First-principles data

cubic aluminium antimonide (space group F-43m) by HSE06 -> computed least direct gap 2.31 eV, computed band gap with spin-orbit coupling 1.54 eV [lab value: smallest direct gap = 2.22 eV, band gap = 1.6 eV (sphalerite, 298 K)]
monoclinic HfO2 (space group P21/c) by HSE06 -> computed least direct gap 5.79 eV, density 10.08 g/cm³, energy above competing phases -378 meV/atom [lab value: smallest direct gap = 5.61 eV (monoclinic, powder, 300 K, diffuse reflectance), density = 10.108 g/cm³ (monoclinic, baddeleyite type, 298 K, X-ray density)]
rhombohedral B2 Cr1 In1 O6 (space group R-3) by HSE06 -> computed least direct gap 5.05 eV
tetragonal Be1 Cu2 Ge1 Se4 (space group I-4) by HSE06 -> computed least direct gap 1.57 eV, computed band gap with spin-orbit coupling 1.47 eV, density 5.33 g/cm³, energy above competing phases -9 meV/atom
monoclinic S3 Sb4 Se3 (space group P21/m) by r2SCAN+rVV10 -> computed least direct gap 1.28 eV [lab value: S3 Sb4 Se3 (alloy, Pnma): band gap = 1.33 eV (nanostructure, optical absorption)]
tetragonal Ag1 Ba1 F1 Se1 (space group P4/nmm) by HSE06+D3 -> computed least direct gap 2.42 eV, density 6.68 g/cm³, energy above competing phases -60 meV/atom
monoclinic Ag2 Ga2 S3 Te1 (space group C2) by HSE06 -> computed least direct gap 1.97 eV
AgZn2AlTe4 (space group I-42m) by HSE06 -> computed least direct gap 2.01 eV
Gd3CdAlS7 (space group P63) by HSE06 -> computed least direct gap 3.31 eV
rhombohedral C1 Cs1 Er6 I12 (space group R-3) by HSE06 (remark: 4f levels left out) -> computed least direct gap 1.00 eV
orthorhombic As1 Cd1 P1 Si1 (space group I212121) by HSE06 -> computed least direct gap 1.85 eV, computed band gap with spin-orbit coupling 1.82 eV
Na7SbO6 (space group R3) by r2SCANh -> computed least direct gap 3.56 eV, density 3.51 g/cm³, energy above competing phases 45 meV/atom